{"formula": "orthorhombic ordered Zr₁.₅Ti₀.₅N(010) surface", "sg": "Amm2, no. 38", "case": "11.5 Å film", "xc": "PBEsol", "calculated VBM–CBM gap [eV]": 0.00}
{"formula": "MnPtSe4", "case": "sheet", "xc": "LDA", "E_vac − E_CBM [eV]": 5.48}
{"formula": "cubic ScNaRb₂F₆", "sg": "Fm3̄m, no. 225", "xc": "LDA", "formation energy from the elements [eV/atom]": -3.55}
{"formula": "monoclinic Sn₂MgGeO₄", "sg": "Pm, no. 6", "case": "sheet, 1 layer", "xc": "LDA", "electron effective mass m* [mₑ]": 0.55}
{"formula": "GaSc5N6", "sg": "P-3m1", "case": "C substituting for N (site 3 of 3), 16.7% C", "xc": "PBE", "remark": "doubtful", "total magnetization of the cell [μB]": 0.316, "largest local spin magnetic moment μ_spin [μB]": 0.082}
{"formula": "orthorhombic AlCuRhNi", "sg": "Pmm2, no. 25", "xc": "MACE-MPA-0 (machine-learned potential)", "formation energy from the elements [eV/atom]": -0.27}
{"formula": "Cs2NaFeF6", "sg": "Fm-3m", "xc": "MACE-MPA-0+D3(BJ) (machine-learned potential)", "volume [A^3/atom]": 17.5, "experimental value": "volume 16.68 Å³/atom (diffraction)"}
{"formula": "chalcopyrite-type zinc germanium phosphide", "xc": "vdW-DF", "calculated largest gap near EF [eV]": 1.263, "calculated energy gap between occupied and unoccupied states [eV]": 1.263, "experimental value": "band gap 2.0 eV (single crystal, absorption edge and electroreflectance)"}
{"formula": "Al2PAs", "sg": "R3m", "case": "Mg substituting for Al (next to 3 As and 1 P), under +0.5% of biaxial strain in the (0001) plane ({111} on the underlying cubic axes), 1 in 14", "xc": "PBEsol", "a [Å]": 3.961, "c [Å]": 19.50, "average nearest-neighbor distance at the 4-coordinate dopant site [Å]": 2.540, "relative change in volume per atom [%]": 1.074}
{"formula": "tetragonal MoSiAs", "sg": "P4/nmm, no. 129", "xc": "r2SCAN", "a [Å]": 3.455, "c [Å]": 7.738}
{"formula": "zircon-type yttrium orthovanadate(110) surface", "case": "5.0 Å film", "xc": "LDA+U", "calculated VBM–CBM gap [eV]": 3.24, "experimental value": "bulk YVO4 (I41/amd): band gap 3.7 eV (host lattice of activated phosphor)"}
{"formula": "triclinic Ga₃AlPb₂O₈", "sg": "P1, no. 1", "xc": "PBEsol", "mixing enthalpy with respect to Ama2 PbGa₂O₄ and Ama2 PbAl₂O₄ [meV per atom]": 2.716}
{"formula": "rhombohedral SnPbSeTe", "sg": "R3m, no. 160", "xc": "HSE06@PBE", "calculated smallest direct gap [eV]": 0.168}
{"formula": "orthorhombic PdK₂As₂", "sg": "Cmcm, no. 63", "xc": "PET-OMat-S (machine-learned potential)", "volume [A^3/atom]": 29.3}
{"formula": "willemite-II silicon nitride", "case": "Al_{Si}, 1 in 12", "xc": "LDA", "total magnetization of the cell [μB]": 1, "largest local spin magnetic moment μ_spin [μB]": 0.098}
{"formula": "wurtzite indium nitride(112̄0) surface", "sg": "P6₃mc, no. 186", "case": "9.0 Å film", "xc": "PBE", "ionization potential [eV]": 5.35}
{"formula": "orthorhombic ordered Hf₀.₅Ti₀.₅Si(010) surface", "sg": "Pmn2₁, no. 31", "case": "13.3 Å film", "xc": "PBE", "electronic density of states near the Fermi level (within about 0.2 eV) [states/eV per atom]": 0.492}
{"formula": "Ga4AsPSb2", "sg": "Pm", "case": "neutral P-on-Ga antisite (site 1 of 4), 32-atom cell, from the pure elements", "xc": "LDA", "remark": "doubtful: it includes the strain energy of another functional's geometry", "defect formation enthalpy ΔHf [eV]": 1.89}
{"formula": "orthorhombic In₃AsSb₂(100) surface", "sg": "Imm2, no. 44", "case": "6.9 Å film", "xc": "PBE", "E_vac − E_CBM [eV]": 4.31}
{"formula": "B20 nickel monosilicide(001) surface", "case": "11.2 Å film", "xc": "PET-OMat-S (machine-learned potential)", "E_surf [J/m2]": 0.83}
{"formula": "CaSi2", "case": "(11-20) film, about 10 Å thick, with La for the outermost Ca", "xc": "PBEsol", "electronic density of states near the Fermi level (within about 0.2 eV) [states/eV per atom]": 0.343}
{"formula": "cubic ordered K₀.₅Rb₀.₅Au", "sg": "Fm3̄m, no. 225", "case": "neutral Vac_{Au}, 32-atom cell", "xc": "r2SCAN", "remark": "doubtful", "total magnetization of the cell [μB]": 0.247, "largest local spin magnetic moment μ_spin [μB]": 0.002}
{"formula": "MgSnSTe", "sg": "R3m", "case": "(11-20) surface, 18.3 Å film", "xc": "HSE06@PBE", "ionization potential [eV]": 4.26}
{"formula": "trigonal Ge₆SiC", "sg": "P3m1, no. 156", "case": "In_{Ge} (site 3 of 6), 1 in 24", "xc": "PBEsol", "ΔE_sub [eV]": 0.97}
{"formula": "monoclinic NiPtGeSi(100) surface", "sg": "P2₁, no. 4", "case": "14.6 Å film", "xc": "r2SCAN", "vacuum work function [eV]": 4.78}
{"formula": "monoclinic PtNi₃Si₄", "sg": "Pm, no. 6", "case": "neutral Cᵢ, 32-atom cell, from the pure elements", "xc": "r2SCAN", "defect formation enthalpy ΔHf [eV]": 2.82}
{"formula": "orthorhombic GaAlIn₆Te₈", "sg": "Amm2, no. 38", "xc": "PBE", "remark": "doubtful: the gap is so narrow that the bands may be crossed or inverted", "calculated VBM–CBM gap [eV]": 0.11}
{"formula": "Cd2STe", "sg": "P-4m2", "case": "As substituting for Te, 1 in 8", "xc": "PET-MAD-S 1.6 (machine-learned potential)", "ΔE_sub [eV]": 1.17}
{"formula": "W", "sg": "Im-3m", "xc": "PBEsol", "a [Å]": 3.154, "ρ [g/cm^3]": 19.45, "average nearest-neighbor distance [Å]": 2.732, "separation of the closest pair of atoms [Å]": 2.732, "experimental value": "a = 3.155 Å (bcc), density 19.3 g/cm³ (bulk)"}
{"formula": "bcc Fe", "sg": "Im-3m", "xc": "PBE", "a [Å]": 2.839, "ρ [g/cm^3]": 8.103, "average nearest-neighbor distance [Å]": 2.459, "separation of the closest pair of atoms [Å]": 2.459, "experimental value": "a = 2.86 Å, density 7.87 g/cm³ (α, bcc, 298 K)"}
{"formula": "trigonal PtCs₂C₂", "sg": "P3̄m1, no. 164", "xc": "PBEsol", "formation energy from the elements [eV/atom]": -0.09}
{"formula": "monoclinic ordered W₀.₅Mo₀.₅S₂", "sg": "C2/m, no. 12", "xc": "vdW-DF-cx", "remark": "doubtful: it includes the strain energy of another functional's geometry", "formation energy from the elements [eV/atom]": -1.07}